LiInSe2 [R-3m] by G0W0 from r2SCAN (with r2SCAN's spin-orbit coupling added) → theoretical direct QP gap (G₀W₀+SOC) 2.16 eV, theoretical minimum direct gap minus fundamental gap from G0W0 with spin-orbit coupling 0.23 eV
RbKTeSe2 [Cm] by DFT-r2SCAN → formation energy -0.95 eV per atom
Na2Au [I4/mcm] by r2SCAN, from the Fermi surface → mean plasma energy ħω_p 5.75 eV
HgICl [Pmmn] by r2SCAN+D4 → theoretical difference between the minimum direct gap and the fundamental band gap of the freestanding monolayer 0.11 eV, monolayer ionization potential 6.59 eV, vacuum potential step across an isolated monolayer 0.87 eV, theoretical band gap increase from bulk to freestanding monolayer 0.64 eV, net sheet magnetisation of a free-standing layer 0 μB per nm²
ZrCl2 (zirconium(II) chloride) [P6_3/mmc] by DFT-r2SCAN → ion-clamped dielectric constant (r²SCAN) 8.98
ScOBr (scandium oxide bromide) [Pmmn] by rev-vdW-DF2 → net spin moment 0.00 μB per atom
alpha-tin(II) oxide [P4/nmm] by DFT-r2SCAN → effective mass of electrons 0.27 m0
KNaSO4 [P3m1] by r2SCAN+rVV10 → formation energy -2.04 eV per atom
pyrostilpnite silver orthothioantimonite by DFT-r2SCAN → mh* along the heaviest direction 2.00 m0, vertical energy spacing from the valence band edge to the next band below 0.32 eV, minimum CB to CB+1 separation ΔE_min around the CBM 0.15 eV, closest approach in energy of the top valence band to the next lower band around the VBM 0.00 eV, abs(Ec↑ − Ec↓) 0.00 eV, abs(Ev↑ − Ev↓) 0.00 eV
TaSiSb [P4/nmm], element: Sb by PBEsol, harmonic → PBEsol rms displacement of Sb along one axis at 298 K 0.061 Å
ScCu4Sn [F-43m] by DFT-r2SCAN → formation energy -0.21 eV per atom
ZrCo3B2 [P6/mmm] by DFT-PBEsol → ρ_calc 7.99 g cm⁻³, DOS(EF) 0.55 per eV per atom
LiPbSn2 [P4/mmm] by DFT-r2SCAN → formation energy -0.08 eV per atom
BaSrS2 [R-3m], gap: HSE06, wavelength: 589, thickness: 500 by r2SCAN with independent particles and HSE06's gap, at long wavelengths → n(0) (IPA) 2.08, zero-frequency birefringence at the independent-particle level 0.004
AuPbBi [F-43m] by DFT-r2SCAN → energy relative to the most stable decomposition products 28 meV/atom, DOS(EF) 0.34 per eV per atom
LiCu2P2 [I4/mmm] by r2SCAN+rVV10 → mean atomic volume 14.0 Å^3/atom; vs experiment: volume = 14.43 Å³/atom (diffraction)